DFT results

crystal & space group & theory & result & lab value \\
\hline
PbCl2-type ThS₂ & - & optB88-vdW & cell length a 7.297 Å; lattice constant b 4.292 Å; unit-cell edge length c 8.674 Å & a = 7.267, b = 4.273, c = 8.615 Å (diffraction, on the paper's own axes) \\
rock-salt RbI & Fm-3m & r2SCAN+D3 & cell length a 7.327 Å & a = 7.34 Å \\
AuTeI & P21/c & rVV10 & cell length a 7.178 Å; lattice constant b 7.822 Å; unit-cell edge length c 7.520 Å; angle between the a and c axes 106.07 ° & a = 7.313, b = 7.624, c = 7.255 Å (crystal structure determination, on the paper's own axes) \\
half-Heusler LiZnN & - & RPBE & cell length a 4.979 Å & a = 4.9 Å \\
Ga₄SnSe₇ & Pc & DFT (r2SCAN) & cell length a 7.648 Å; lattice constant b 6.748 Å; unit-cell edge length c 13.162 Å; angle between the a and c axes 106.48 ° & a = 7.577, b = 6.666, c = 13.023 Å (293 K, X-ray diffraction, on the paper's own axes) \\
CaV₂O₆ & C2/m & rVV10 & cell length a 9.828 Å; lattice constant b 3.663 Å; unit-cell edge length c 7.200 Å; angle between the a and c axes 105.40 ° & a = 10.049, b = 3.671, c = 7.033 Å (powder XRD, on the paper's own axes) \\
C14 TiCr₂ & P6₃/mmc & vdW-DF-cx & cell length a 4.829 Å; unit-cell edge length c 7.744 Å & a = 4.932 Å (hexagonal) \\
α-ThSi2-type LaSi₂ & - & RPBE & cell length a 4.376 Å; unit-cell edge length c 13.950 Å & a = 4.31 Å \\
CeSi & Pnma & MS2 & cell length a 8.244 Å; lattice constant b 3.904 Å; unit-cell edge length c 5.909 Å & a = 8.301, b = 3.966, c = 5.965 Å (295 K, neutron powder diffraction, on the paper's own axes) \\
perovskite BaZrS3 & Pnma & vdW-DF-cx & cell length a 7.078 Å; lattice constant b 9.942 Å; unit-cell edge length c 6.948 Å & a = 7.064, b = 9.984, c = 7.022 Å (powder X-ray diffraction, on the paper's own axes) \\
B2 YRh & Pm-3m & DFT-PBE & cell length a 3.434 Å & a = 3.407 Å (experimental lattice constant quoted from Seipler et al.) \\
zero-dimensional perovskite Cs₄PbBr₆ & - & DFT-PBEsol & cell length a 13.596 Å; unit-cell edge length c 17.144 Å & a = 13.722, c = 17.299 Å (293 K, diffraction) \\
Tl₂SnS₃ & C2/m & rVV10 & cell length a 23.039 Å; lattice constant b 3.935 Å; unit-cell edge length c 7.468 Å; angle between the a and c axes 93.85 ° & - \\
Magnéli phase V₄O₇ & - & BEEF-vdW & cell length a 5.577 Å; lattice constant b 6.843 Å; unit-cell edge length c 7.067 Å; lattice angle α 64.38 °; angle between the a and c axes 70.61 °; lattice angle γ 75.23 ° & a = 5.504 Å (four-circle X-ray diffraction, on the paper's own axes) \\
orthorhombic PbHfO₃ & Pbam & vdW-DF-cx & cell length a 5.832 Å; lattice constant b 11.718 Å; unit-cell edge length c 8.166 Å & a = 5.856, b = 11.729, c = 8.212 Å (100 K, diffraction, on the paper's own axes) \\
CsCuS₆ & P-1 & DFT (LDA) & cell length a 6.813 Å; lattice constant b 10.468 Å; unit-cell edge length c 10.855 Å; lattice angle α 74.43 °; angle between the a and c axes 88.12 °; lattice angle γ 78.58 ° & - \\